First-principles data

Stillinger-Weber (force field) run on rhombohedral ordered Cd0.5Hg0.5S0.5Se0.5 in R3m, No. 160 finished: volume per atom = 26.4 Å³ per atom
PET-MAD-S 1.6 (machine-learned potential) run on ZrNbN2 in Fd-3m finished: volume per atom = 11.5 Å³ per atom
GGA-PBEsol run on orthorhombic Ga2Al3N4As in Imm2, No. 44 finished: volume per atom = 12.7 Å³ per atom
SevenNet-l3i5 (machine-learned potential) run on LaGaO3 in P63/mmc finished: volume per atom = 14.4 Å³ per atom; vs expt.: LaGaO3 (Pnma): volume = 11.74 Å³/atom (diffraction)
PET-OMAD-S (machine-learned potential) run on rhombohedral Zr5Al2C3 in R-3m, No. 166, [0001] axis strained uniaxially by -1.6% finished: volume per atom = 16.0 Å³ per atom
GGA-PBE run on orthorhombic TaW in Cmmm, No. 65, [010] axis strained uniaxially by +2% finished: volume per atom = 17.2 Å³ per atom
optB88-vdW run on monoclinic ordered W0.5Mo0.5Ge0.5Si1.5 in Cm, No. 8 finished: volume per atom = 14.4 Å³ per atom
GGA-PBEsol run on rhombohedral RuCo2Ni2Si10 in R3m, No. 160, external pressure of 4.5 GPa finished: volume per atom = 12.8 Å³ per atom
PET-OMAD-S (machine-learned potential) run on tetragonal ordered InP0.5Sb0.5 in P-4m2, No. 115 finished: volume per atom = 29.7 Å³ per atom
r²SCAN run on tetragonal ordered Sc0.5Ga0.5N in P4/mmm, No. 123 finished: volume per atom = 10.5 Å³ per atom
PET-MAD-S 1.6+D3(BJ) (machine-learned potential) run on anatase-type SnO2 in I41/amd finished: volume per atom = 13.6 Å³ per atom; vs expt.: SnO2 (P42/mnm): volume = 11.92 Å³/atom (diffraction)
SevenNet-l3i5 (machine-learned potential) run on PbSi5N8 in R-3m, +0.75% biaxial strain in the (0001) plane finished: volume per atom = 9.8 Å³ per atom
revPBE run on rhombohedral CaLa2CrO6 in R-3, No. 148 finished: volume per atom = 13.7 Å³ per atom
rev-vdW-DF2 run on tetragonal PtZnO2 in P4/nmm, No. 129, (001)-plane biaxial strain: -2.25% finished: volume per atom = 12.0 Å³ per atom
vdW-DF-C09 run on InScAsI in P-6m2, at 2 GPa finished: volume per atom = 28.7 Å³ per atom
MACE-MPA-0 (machine-learned potential) run on B2 ScMg in Pm-3m, No. 221 finished: volume per atom = 23.2 Å³ per atom
vdW-DF-C09 run on hexagonal ordered InSe0.5S0.5 in P-6m2, No. 187, (0001)-plane biaxial strain: -2% finished: volume per atom = 26.8 Å³ per atom
GGA-PBEsol run on orthorhombic CuAsF4 in Cmmm, No. 65, external pressure of 8 GPa finished: volume per atom = 12.2 Å³ per atom
GGA-PBE run on hexagonal Mn3Ge in P63/mmc, No. 194 finished: volume per atom = 12.1 Å³ per atom
GGA-PBEsol run on tetragonal SRO (SrRuO3) in I4/mcm, No. 140 finished: volume per atom = 11.9 Å³ per atom; vs expt.: SrRuO3 (Pnma): volume = 12.08 Å³/atom (diffraction)
WC run on beta-germanium telluride finished: volume per atom = 25.7 Å³ per atom; vs expt.: volume = 27.27 Å³/atom (diffraction)
rigid-ion Morse (force field) run on monoclinic ordered Sn0.25Ge0.75O2 in C2/m, No. 12, (001)-plane biaxial strain: +1% finished: volume per atom = 10.1 Å³ per atom
DFT-LDA run on SnTe2 in Fd-3m finished: volume per atom = 29.6 Å³ per atom
PW91 run on α-cesium lead bromide, [111] axis strained uniaxially by +1.6% finished: volume per atom = 43.3 Å³ per atom; vs expt.: unstrained CsPbBr3 (Pm-3m): volume = 40.45 Å³/atom (diffraction)